crystal, symmetry, system, theory, result, measured
CuPbF6, "P-1, #2", -, r2SCAN0, calculated widest gap near the Fermi level 2.718 eV; calculated gap between filled and empty levels 2.718 eV; largest spin moment on one atom 0.892 μB, -
ε-In2S3, -, "Ga-for-In substitution (Ga_In), site fraction 1/12", DD-r2SCANH, calculated widest gap near the Fermi level 1.667 eV; calculated gap between filled and empty levels 1.667 eV, "undoped In2S3 (beta, tetragonal, I41/amd): band gap = 2.0 eV (single crystal, optical absorption)"